Simulation summary

SevenNet-l3i5 (machine-learned potential) run on CsAlSe2 in C2/c, monoclinic finished: bulk modulus B0 = 10 GPa
PET-OMat-S (machine-learned potential) run on HgSiSe in P21/m, monoclinic (remark: doubtful: it relaxed to a cell whose proportions differ from the given one's by over 8%) finished: ΔEf = 0.02 eV/atom
r²SCAN run on Li2ThAs2 in P-3m1, trigonal finished: hole effective mass mh* harmonically averaged over directions = 0.438 m_0, G_Hill = 38.28 GPa, E_VRH = 93.40 GPa, C11 = 117.5 GPa, C12 = 26.55 GPa
r²SCAN run on TaCrIr6 in P4/mmm, tetragonal finished: reflectance (589 nm) = 57.87 %, extinction coefficient k at 589 nm = 3.465, index of refraction n for 193 nm light = 1.079, extinction coefficient k at 193 nm = 2.397
r²SCAN run on CuGa2PS2 in I-4m2, tetragonal finished: volume = 19.2 Å³ per atom
HSE run on Ba3Zn2Pb2Ge2 in Cm, monoclinic finished: electronic density of states near the Fermi level (within about 0.2 eV) = 0.122 states/eV per atom
optB88-vdW run on Pb2Zn3S5 in R3m, rhombohedral, at 1.5 gigapascals finished: computed VBM–CBM gap = 0.67 eV
vdW-DF-cx run on CaMgGa4 in P6/mmm, on the lattice of SrMgGa4 finished: electronic density of states near the Fermi level (within about 0.2 eV) = 0.402 states/eV per atom
MGGAC run on FeTe in P63/mmc finished: magnetization M = 1.46 Bohr magnetons per atom
r²SCAN run on Hg4Zn2S3Te3 in P3m1, trigonal finished: ΔEf = -0.37 eV/atom
LDA run on C8H9BrN2O3 in P-1, triclinic finished: average electron effective mass = 4.08 m_0
HSE run on Zn2SiO4 phase II finished: volume = 11.5 Å³ per atom; vs experiment: Zn2SiO4 (R-3): volume 12.42 Å³/atom (diffraction)
r²SCAN run on TaAlCo3Ni in R3m, rhombohedral finished: electronic density of states near the Fermi level (within about 0.2 eV) = 0.779 states/eV per atom, DOS spin polarization near EF = -7.96 %, maximum atom-resolved spin moment = 1.374 μ_B
MACE-MPA-0 (machine-learned potential) run on Ti2FeCo in P4/mmm finished: volume = 13.1 Å³ per atom
r²SCAN run on Ta7Co in Im-3m finished: volume = 17.0 Å³ per atom
OFR2 run on Mo5RuGe2 in P-4m2 finished: electronic density of states near the Fermi level (within about 0.2 eV) = 0.692 states/eV per atom
r²SCAN run on B2 RuGa in Pm-3m, cubic, -0.75% (001) biaxial strain finished: volume = 13.4 Å³ per atom; vs experiment: unstrained RuGa (Pm-3m): volume 13.64 Å³/atom (diffraction)
LDA run on InSiO3 in P-31m, -3% uniaxial strain along [1-100] finished: computed VBM–CBM gap = 1.85 eV
WC run on chalcopyrite CdGeAs2 finished: volume = 25.6 Å³ per atom
r²SCAN run on W5Mo7 in P2/m, -1% biaxial strain in the (001) plane finished: reflectance (589 nm) = 59.44 %, extinction coefficient k at 589 nm = 3.800, index of refraction n for 193 nm light = 1.201, extinction coefficient k at 193 nm = 3.438
GGA-PBEsol run on MnCo2Ni in I-4m2, on the lattice of WCo2Ni finished: electronic density of states near the Fermi level (within about 0.2 eV) = 1.716 states/eV per atom, mean Fermi velocity ⟨vF⟩ = 1.812 10⁵ m/s, DOS spin polarization near EF = 1.34 %, maximum atom-resolved spin moment = 2.691 μ_B
r²SCAN run on In6GaBi in P4/mmm, tetragonal, -1.5% (100) biaxial strain finished: computed VBM–CBM gap = 0.00 eV
r²SCAN run on FePt3Ni12 in P4/mmm, at 4 GPa finished: magnetization M = 0.81 Bohr magnetons per atom
HSE run on In4NP2As in P3m1, trigonal finished: computed VBM–CBM gap = 0.00 eV
rVV10 run on C3H12AlN in R3m, rhombohedral (remark: doubtful) finished: average electron effective mass = 1.76 m_0
optB88-vdW run on W2Mo2NbCrC6 in Cm, monoclinic, -2.4% (001) biaxial strain finished: electronic density of states near the Fermi level (within about 0.4 eV) = 0.353 states/eV per atom
HISS run on Ba2FeCuO4 in C2/m, monoclinic, at 4.5 gigapascals finished: computed VBM–CBM gap = 3.51 eV
r²SCAN run on Cu3Ag3In2 in R-3m, rhombohedral, -3% (10-10) biaxial strain finished: average in-plane stress (tensile positive) = -4.690 GPa
GGA-PBEsol run on ordered In0.6Al0.4As0.6Sb0.4 in Imm2, orthorhombic finished: volume = 28.4 Å³ per atom
r²SCAN run on double perovskite LiLa2TaO6, at 3 gigapascals finished: average electron effective mass = 2.07 m_0
r²SCAN run on Mg4NiPtS8 in C2/m, monoclinic (remark: doubtful: the average over energy may be far from the value at the Fermi level itself, and can even change the other way) finished: electronic density of states near the Fermi level (within about 0.4 eV) = 0.327 states/eV per atom
HSE run on CeZnIn in P63/mmc, hexagonal (remark: doubtful: the run may have ended in a false, metastable or unconverged electronic or spin state) finished: magnetization M = 0.47 Bohr magnetons per atom